DFT-r2SCAN gives intermetallic Zr₄MoGa₃ [I4/mcm, No. 140] (at 4 GPa) a cell parameter a of 10.57 Å, a unit cell dimension c of 5.213 Å, a volumetric mass density of 7.638 g/cm3, a mean nearest-neighbor separation of 2.727 Å, a distance from gallium to the closest atom in its first coordination shell of 2.607 Å and a longest Ga bond length in the first coordination shell of 3.014 Å.
DFT-HSE06 gives Be3Zn3S4Te2 [P3m1] (+1.5% biaxial strain in the (0001) plane) a cell parameter a of 3.880 Å, a unit cell dimension c of 18.62 Å, a volumetric mass density of 4.151 g/cm3, a mean nearest-neighbor separation of 2.266 Å, a distance from zinc to the closest atom in its first coordination shell of 2.342 Å and a longest Zn bond length in the first coordination shell of 2.642 Å.
DFT-r2SCAN predicts that TaPt2S4Te2 [C2/m] (+1.5% biaxial strain in the (001) plane) has a cell parameter a of 18.95 Å, a cell length b of 3.673 Å, a unit cell dimension c of 6.278 Å, a volumetric mass density of 7.296 g/cm3, a mean nearest-neighbor separation of 2.490 Å and a distance from sulfur to the closest atom in its first coordination shell of 2.395 Å.
DFT-r2SCAN gives intermetallic MnPd₈ [I4/mmm, No. 139] (-1.5% biaxial strain in the (110) plane) a cell parameter a of 8.323 Å, a unit cell dimension c of 3.838 Å, a volumetric mass density of 11.33 g/cm3, a mean nearest-neighbor separation of 2.708 Å, a distance from palladium to the closest atom in its first coordination shell of 2.698 Å and a longest Pd bond length in the first coordination shell of 2.806 Å.
HSE06+D3 gives C₂₂H₁₂S₄ [P-1, No. 2] (at 1 GPa) a cell parameter a of 5.843 Å, a cell length b of 7.673 Å, a unit cell dimension c of 17.97 Å, a volumetric mass density of 1.691 g/cm3, a mean nearest-neighbor separation of 1.229 Å and a distance from sulfur to the closest atom in its first coordination shell of 1.728 Å. Measurements on C22H12S4 (P-1) find a = 5.929, b = 7.85, c = 18.07 Å (single crystal, 93.2 K, single-crystal X-ray diffraction, on the paper's own axes).
DFT-PBEsol gives In₈Ge₃ (indium germanide) [C2/m, No. 12] (+2.4% biaxial strain in the (001) plane) a cell parameter a of 10.14 Å, a cell length b of 4.821 Å, a unit cell dimension c of 10.85 Å, a volumetric mass density of 7.242 g/cm3, a mean nearest-neighbor separation of 3.028 Å and a distance from indium to the closest atom in its first coordination shell of 3.035 Å.
DFT-r2SCAN gives intermetallic Ir₃Cd₇ [Im-3m, No. 229] (-1.5% biaxial strain in the (111) plane) a cell parameter a of 9.411 Å, a volumetric mass density of 10.87 g/cm3, a mean nearest-neighbor separation of 2.741 Å, a distance from iridium to the closest atom in its first coordination shell of 2.709 Å, a longest Ir bond length in the first coordination shell of 2.824 Å and a strain perpendicular to the (111) plane of 2.009 %.
DFT-r2SCAN predicts that intermetallic Fe₅Co₂Ni [R3m, No. 160] (+2.4% biaxial strain in the (0001) plane) has a cell parameter a of 4.110 Å, a unit cell dimension c of 19.48 Å, a volumetric mass density of 7.969 g/cm3, a mean nearest-neighbor separation of 2.412 Å, a distance from nickel to the closest atom in its first coordination shell of 2.434 Å and a longest Ni bond length in the first coordination shell of 2.513 Å.
DFT-HSE06 gives Sc₃GaAl₄N₈ (scandium gallium aluminum nitride) [Cm, No. 8] (-1% biaxial strain in the (010) plane) a cell parameter a of 20.83 Å, a cell length b of 3.292 Å, a unit cell dimension c of 5.696 Å, a volumetric mass density of 3.752 g/cm3, a mean nearest-neighbor separation of 1.922 Å and a distance from gallium to the closest atom in its first coordination shell of 1.903 Å.
DFT-PBEsol predicts that intermetallic PuIn₂ [Cmmm, No. 65] (+2.25% biaxial strain in the (100) plane) (remark: not the ground state) has a cell parameter a of 4.985 Å, a cell length b of 9.017 Å, a unit cell dimension c of 3.222 Å, a volumetric mass density of 10.86 g/cm3, a mean nearest-neighbor separation of 3.013 Å and a distance from plutonium to the closest atom in its first coordination shell of 3.222 Å.
DFT-r2SCAN gives Sc₃RhNi₂Ge₃ (scandium rhodium nickel germanide) [Amm2, No. 38] a cell parameter a of 3.900 Å, a cell length b of 11.09 Å, a unit cell dimension c of 6.547 Å, a volumetric mass density of 6.722 g/cm3, a mean nearest-neighbor separation of 2.563 Å and a distance from scandium to the closest atom in its first coordination shell of 2.713 Å.
DFT-r2SCAN gives Y₃RhAgPdGa₃ [P-6, No. 174] a cell parameter a of 7.353 Å, a unit cell dimension c of 3.811 Å, a volumetric mass density of 7.380 g/cm3, a mean nearest-neighbor separation of 2.762 Å, a distance from palladium to the closest atom in its first coordination shell of 2.817 Å and a longest Pd bond length in the first coordination shell of 2.898 Å.
DFT-r2SCAN predicts that Ba₃Ga₂Ge₂ (barium gallium germanide) [Immm, No. 71] (-2.4% biaxial strain in the (001) plane) has a cell parameter a of 4.231 Å, a cell length b of 4.964 Å, a unit cell dimension c of 20.13 Å, a volumetric mass density of 5.472 g/cm3, a mean nearest-neighbor separation of 2.915 Å and a distance from germanium to the closest atom in its first coordination shell of 2.547 Å.
DFT-r2SCAN gives intermetallic Mn₂PtNi₆ [C2/m, No. 12] a cell parameter a of 8.067 Å, a cell length b of 3.646 Å, a unit cell dimension c of 7.639 Å, a volumetric mass density of 10.24 g/cm3, a mean nearest-neighbor separation of 2.475 Å and a conventional unit cell angle β of 108.5 deg.
DFT-HSE06 gives Cd4Hg2SeTe5 [Cm] (at 2 GPa) a cell parameter a of 16.76 Å, a cell length b of 4.526 Å, a unit cell dimension c of 10.78 Å, a volumetric mass density of 6.609 g/cm3, a mean nearest-neighbor separation of 2.744 Å and a distance from cadmium to the closest atom in its first coordination shell of 2.637 Å.
DFT-HSE06 predicts that LaYCN₂O₂ [P3m1, No. 156] has a cell parameter a of 3.852 Å, a unit cell dimension c of 8.279 Å, a volumetric mass density of 4.681 g/cm3 and a mean nearest-neighbor separation of 1.828 Å.